First-principles data

With PBEsol, we obtain for trigonal NaK3Se2O8 (+3% uniaxial strain along [1-100]) (remark: without LO-TO splitting) a top zone-centre optical mode of 902 cm⁻¹.

Calculations on Mo3WS2Se6 (Cm, monoclinic) (-4.5% biaxial strain in the (100) plane) with HSE06+D3(BJ)-ATM yield a calculated min. direct gap of 1.604 eV.

With PBEsol, we obtain for ε-iron (remark: doubtful) an average DOS within approximately ±0.2 eV of the Fermi level of 1.180 states/eV per atom and an average Fermi velocity of 3.690 10⁵ m/s.

With PBEsol, we obtain for Mo5W3N8 (Cm, monoclinic) (+2% biaxial strain in the (001) plane) a cell length a of 10.05 Å, a b of 5.789 Å, a c lattice constant of 5.589 Å, a mass density of 11.68 g/cc, a mean NN distance of 2.150 Å and a shortest W–neighbor distance in the first coordination shell of 2.109 Å.

With RPBE, we obtain for LiNaS2 (P63/mmc, hexagonal) (+0.8% uniaxial strain along [1-100]) a calculated min. direct gap of 1.091 eV.

With rev-vdW-DF2, we obtain for Sn5S3Se7 (P3m1, trigonal) a volume of 25 A^3/atom.

Calculations on Cu5W (P6322, hexagonal) (at 3 GPa) with PET-MAD-S 1.6 (machine-learned potential) yield a volume of 12 A^3/atom.

Calculations on Ti7NbC4 (R3m) (+1.2% biaxial strain in the (10-10) plane) with GFN1-xTB (tight binding) yield a volume of 12 A^3/atom.

With PBEsol, we obtain for Pb2SSe (R-3m, rhombohedral) a lowest optical phonon frequency at Γ (imaginary shown as negative) of 54.62 cm⁻¹.

Measurements on unstrained ZnS (phase not stated) find a hole mass of 0.58 m_e (300 K, zincblende and wurtzite not distinguished). With PBEsol, we obtain for ZnS (P63mc) (+2% biaxial strain in the (0001) plane, other dimensions held) a directional harmonic mean hole mass ⟨1/mh*⟩⁻¹ of 0.357 m_0, a strain energy of 8.069 meV per atom and an average in-plane stress (tensile positive) of 3.482 GPa.

Calculations on HgMnBa2S4 (P4/mmm, tetragonal) with HSE06 yield a largest local spin magnetic moment μ_spin of 4.213 μ_B.

Calculations on L12 FePd3 with PET-OMat-S (machine-learned potential) (remark: without LO-TO splitting) yield a top zone-centre optical mode of 207 cm⁻¹.

With PBEsol+D3, we obtain for GaInS2 (P-6m2, hexagonal) (remark: doubtful: it includes the strain energy of another functional's geometry) a ΔEf of -0.7 eV/atom.

Measurements on unstrained SiC (3-layer polytype, F-43m) find a highest zone-centre phonon of 795 cm⁻¹ (Raman). With non-SCC DFTB (tight binding), we obtain for 2H-silicon carbide (P63mc, hexagonal) (+1.5% biaxial strain in the (0001) plane) (remark: without LO-TO splitting) a top zone-centre optical mode of 755 cm⁻¹.

Calculations on Mn2CaSb2 (P-3m1, trigonal) (-2.4% biaxial strain in the (0001) plane, other dimensions held) with r2SCAN yield a magnetic moment per atom of 0.0 μ_B/atom.

With PET-OMAD-S (machine-learned potential), we obtain for HgZnS2 (Cm) a GH of 22.42 GPa and a modulus of elasticity (Hill average) of 60.40 GPa.

With r2SCAN, we obtain for Ruddlesden-Popper ZrSr2O4 (I4/mmm, tetragonal) (-1.5% biaxial strain in the (001) plane) (remark: doubtful) an electron effective mass of 0.53 m_0.

Calculations on ZrHfSe4 (P-4m2, tetragonal) with HSE06@PBE yield a calculated energy gap of 1.1 eV.

With MACE-MPA-0 (machine-learned potential), we obtain for Al5N2P3 (Imm2, orthorhombic) a bulk modulus B0 of 106 GPa.

With PBE, we obtain for Cd2SeTe (P3m1, trigonal) (+1.5% biaxial strain in the (0001) plane) a strain energy of 3.203 meV per atom and an average in-plane stress (tensile positive) of 1.020 GPa.

With PET-OMAD-S+D3(BJ) (machine-learned potential), we obtain for GaSc6N7 (R-3m, rhombohedral) a volume of 11 A^3/atom.

Calculations on Nb3W (P4/mmm, tetragonal) (+0.8% biaxial strain in the (100) plane) with r2SCAN yield a volume of 17 A^3/atom.

With PBE+D3(BJ), we obtain for PTaF8 (Cmmm) (at 1.5 GPa) a volume of 14 A^3/atom.

With PBE, we obtain for LiAgGeS3 (P21) (+1% biaxial strain in the (001) plane) a maximum distance from Li to its first-shell neighbors of 2.541 Å and a (001) out-of-plane strain of -0.909 %.

With PBE, we obtain for GeSnO4 (Cmmm, orthorhombic) a calculated energy gap of 0.2 eV.

Measurements on BaTiO3 (P4mm) at ambient pressure find a volume of 12.86 Å³/atom (diffraction). With PBEsol+U, we obtain for tetragonal BTO (P4mm, tetragonal) (at 8 GPa) (remark: doubtful) a volume of 12 A^3/atom.

Calculations on Sn2YKO6 (P4/mmm, tetragonal) with MACE-MPA-0 (machine-learned potential) yield a c44 of 78.47 GPa, a Hill-averaged Poisson ratio of 0.259, a longitudinal acoustic velocity (polycrystalline average) of 6.886 km/s, a shear sound speed (polycrystalline) of 3.925 km/s and a Debye temperature from elastic constants of 546.0 K.

With PBEsol+SOC, we obtain for Zr2InB (P63/mmc) an average DOS within approximately ±0.2 eV of the Fermi level of 0.703 states/eV per atom.

Calculations on MoTaHfSi6 (P2, monoclinic) (+3.6% biaxial strain in the (100) plane) with r2SCAN yield an average DOS within approximately ±0.2 eV of the Fermi level of 0.304 states/eV per atom.

With PBE, we obtain for Ta3SbS10 (P4mm, tetragonal) an average DOS within approximately ±0.4 eV of the Fermi level of 0.296 states/eV per atom.

With r2SCAN, we obtain for Mo3TiS4Se4 (Pmm2, orthorhombic) (+2% biaxial strain in the (010) plane) (remark: doubtful: the average over energy may be far from the value at the Fermi level itself, and can even change the other way) an average DOS within approximately ±0.4 eV of the Fermi level of 0.294 states/eV per atom.

Calculations on Pd2EuGe2 (P4/nmm, tetragonal) (+0.75% biaxial strain in the (110) plane) with PBE yield a cell length a of 4.360 Å, a c lattice constant of 10.36 Å, a mass density of 8.604 g/cc, a mean NN distance of 2.684 Å, a shortest Eu–neighbor distance in the first coordination shell of 3.287 Å and a maximum distance from Eu to its first-shell neighbors of 3.410 Å.